compound  symmetry  system  functional  result  measured
monoclinic CoNiGeSi  P21, no. 4  -  DFT-PBEsol  density of states within about 0.2 eV of the Fermi energy 0.443 states/eV per atom  -
monoclinic In2GaAlAs3P (010) surface  Cm, no. 8  film thickness 4.1 Å  DFT-PBEsol  calculated Eg^dir 1.853 eV  -
NiSi  -  (100) thin film, ≈8 Å thick, Si → Al substitution at the outermost Si sites  DFT-PBE  average nearest-neighbor distance ⟨dNN⟩ 2.304 Å; vertical height h between the lowest and highest atoms 6.882 Å; minimum distance d_min from a substitution site to any atom in the rest of the slab 2.358 Å  -
SrFCl  P63/mmc  (11-20) surface, 4.1 Å film  DFT-PBEsol  E_surf 0.4 J/m^2  -
rhombohedral MgZnSe2 (11-20) surface  R3m, no. 160  film thickness 6.1 Å  DFT-PBEsol  average nearest-neighbor distance ⟨dNN⟩ 2.432 Å; extent of the slab's atomic coordinates along the surface normal 4.482 Å; shortest nearest-neighbor distance 2.371 Å  -
monoclinic SiGeO4 (100) surface  P21, no. 4  film thickness 13.0 Å  DFT-r2SCAN  average nearest-neighbor distance ⟨dNN⟩ 1.625 Å; extent of the slab's atomic coordinates along the surface normal 10.86 Å; shortest nearest-neighbor distance 1.561 Å  -
hexagonal Si2CGe (11-20) surface  P63mc, no. 186  film thickness 5.1 Å  DFT-PBEsol  E_surf 0.8 J/m^2  -
matlockite-type BaFCl  P4/nmm  Te substituting for Cl, 1 in 8  DFT-PBE  total spin magnetic moment of the cell 1 μ_B  -
LaPt2Si2  P4/nmm  -  DFT-r2SCAN  a 4.299 Å; length of lattice vector c 9.892 Å; crystallographic density Dx 10.63 g/cm^3; average nearest-neighbor distance ⟨dNN⟩ 2.625 Å; shortest nearest-neighbor distance 2.456 Å  a = 4.291, c = 9.836 Å (polycrystal, 295 K, powder X-ray diffraction)
InBAl2Sb4  Pmm2  neutral Sb vacancy (next to 2 Al and 2 B), 32-atom cell  DFT-PBEsol  density of states within about 0.4 eV of the Fermi energy 0.167 states/eV per atom  -
ScCu2InO4  C2/m  (010) surface, 6.4 Å film  DFT (LDA)  ionization energy 4.9 eV  -
orthorhombic MoPAs (110) surface  Cmc21, no. 36  film thickness 12.4 Å  PET-OMat-S (machine-learned potential)  E_surf 1.5 J/m^2  -